Computed values

With PBE, we obtain for Co (Fm-3m) a C12 of 164.8 GPa, a C44 of 139.6 GPa and a largest local spin magnetic moment μ_spin of 1.678 Bohr magnetons. In the lab, it shows a C12 of 160 GPa (298 K) and a C44 of 92 GPa (298 K). In the lab, Co (cubic close-packed (fcc), nanocrystalline, Fm-3m) shows an ordered moment of 1.8 μB (film, 21.6 nm, for Co, 300 K, SQUID magnetometry).

Calculations on AgZn (P4/mmm) with PBEsol yield a lattice parameter a of 3.073 Å, a lattice constant c of 3.201 Å, a mass density of 9.516 g cm⁻³, an average distance from each atom to its closest neighbor of 2.699 Å, a shortest Ag nearest-neighbour distance of 2.699 Å and a longest center-to-vertex distance in the Ag coordination polyhedron of 2.699 Å.

With PBEsol, we obtain for rhombohedral ordered In0.8Al0.2Sb (R3m) a V/N of 33.5 A^3/atom.

Calculations on orthorhombic TaW (Cmmm) with PBE yield an electronic DOS in a window of about ±0.2 eV centered on the Fermi energy of 0.758 states/eV per atom and an average Fermi velocity of 6.265 10⁵ m/s.

With r2SCAN, we obtain for rhombohedral C4Si (R-3m) a C33 of 853.8 GPa, a C44 of 263.8 GPa, a ν (Hill average) of 0.142, a Vickers hardness H_V from an empirical formula of 42.83 GPa, a longitudinal sound speed in the polycrystalline material of 14.28 km s⁻¹ and a polycrystalline transverse sound velocity of 9.222 km s⁻¹.

With LDA, we obtain for SnGe (R-3m) a V/N of 27.5 A^3/atom.

With LDA, we obtain for cubic NiRuSi (F-43m) a frequency of the lowest Γ-point optical mode (negative values denote imaginary frequencies) of 229.3 cm⁻¹.

With PBEsol, we obtain for D03 Fe3Ga (AFM stacking of FM (110) layers) a magnetization M of 0.00 μB per atom.

With WC, we obtain for trigonal HgMg5S6 (P3m1) a theoretical minimum vertical band gap of 1.282 eV.

Calculations on hexagonal N2TaV (P-6) with PBE yield a theoretical electronic band gap of 0.00 eV.

Calculations on trigonal Pb2SeSnTe2 (P-3m1) (under uniaxial strain of +2.4% in the [11-20] direction, other dimensions fixed) with r2SCAN yield an E_strain of 4.444 meV/atom and a σ (uniaxial, tension positive) of 1.824 GPa.

Calculations on cubic CdSc (Pm-3m) (at the lattice parameters of AuCd) with LDA yield an electronic DOS in a window of about ±0.2 eV centered on the Fermi energy of 1.266 states/eV per atom and an average Fermi velocity of 2.697 10⁵ m/s.